{"formula": "3R-MoS2", "sg": "R3m", "case": "sheet, 2 layers", "experiment": "MoS2 (2H monolayer, P63/mmc): ionisation energy = 6.02 eV (monolayer, UPS)", "xc": "LDA", "remark": "doubtful", "ionisation energy [eV]": 5.57}
{"formula": "YbMg2SbBi", "sg": "P3m1", "xc": "PW91", "computed energy separation between the highest filled and lowest empty states [eV]": 0.000}
{"formula": "ordered Sn0.5Ge2.5N4", "sg": "Pm", "xc": "SevenNet-l3i5 (machine-learned potential)", "G_Hill [GPa]": 60.89, "polycrystalline Young's modulus (Hill) [GPa]": 159.7, "maximum zone-centre vibrational frequency of the computational cell [cm^-1]": 870.3, "enthalpy of mixing ΔH_mix from the P63/m end members Sn3N4 and Ge3N4 [meV per atom]": 35.54}
{"formula": "cubic dimagnesium germanide", "experiment": "bulk modulus = 54.6 GPa (single crystal, from measured single-crystal elastic constants)", "xc": "LDA", "bulk modulus B [GPa]": 58}
{"formula": "calcite-type ferric borate", "case": "silicon on the boron site, 25% Si", "xc": "LDA", "remark": "not the ground state", "density of states within about 0.4 eV of the Fermi energy [states/eV per atom]": 0.625, "spin polarization near the Fermi level [%]": -54.25, "net spin magnetic moment per cell [μ_B]": 18.48, "maximum local spin moment [μ_B]": 3.873}
{"formula": "Ga5N2P2As", "sg": "R3m", "case": "magnesium on the gallium site (site 4 of 5), 6.67% Mg", "xc": "PBE", "density of states within about 0.4 eV of the Fermi energy [states/eV per atom]": 0.105}
{"formula": "SnScSbTe4", "case": "2D sheet", "xc": "HSE06", "remark": "doubtful: the step to a band edge, which was taken from another method's bands, may not hold here", "E_vac − E_CBM [eV]": 3.61}
{"formula": "Zr2Au", "sg": "I4/mmm", "xc": "LDA", "remark": "doubtful", "density of states within about 0.2 eV of the Fermi energy [states/eV per atom]": 0.544}
{"formula": "ZrCuSiAs", "sg": "P4/nmm", "case": "neutral copper antisite on the silicon site, 32-atom cell", "xc": "PBEsol", "average outward displacement of the defect's nearest neighbors [Å]": -0.003, "largest displacement of a host atom [Å]": 0.059}
{"formula": "NaLiO", "sg": "F-43m", "xc": "LDA", "V/N [Å^3/atom]": 10.9}
{"formula": "CsCl-type iron monoaluminide (110) surface", "case": "10.1 Å film", "xc": "MS2", "remark": "doubtful: it includes the strain energy of another functional's geometry", "surface energy per unit area [J m-2]": 1.84}
{"formula": "gallium(II) selenide", "case": "neutral gallium vacancy defect in a sheet, 64-atom cell, Ga-rich", "xc": "PBE", "defect formation enthalpy ΔHf [eV]": 2.60}
{"formula": "ZrMoN2 (11-20) surface", "sg": "P-6m2", "case": "6.0 Å film", "xc": "PBE", "remark": "doubtful: it includes the strain energy of another functional's geometry", "surface energy per unit area [J m-2]": 1.96}
{"formula": "Y2C electride", "sg": "R-3m", "case": "(11-20) surface, 9.0 Å film", "xc": "PET-OMAD-S (machine-learned potential)", "surface energy per unit area [J m-2]": 1.16}
{"formula": "CsK2RbI2Br2", "sg": "I-4m2", "xc": "PBE", "lattice parameter along the a axis [Å]": 7.316, "lattice parameter c [Å]": 14.31}
{"formula": "B20 PtAl", "sg": "P213", "case": "(110) surface, 10.4 Å film", "xc": "PBEsol", "remark": "doubtful: it includes the strain energy of another functional's geometry", "surface energy per unit area [J m-2]": 1.99}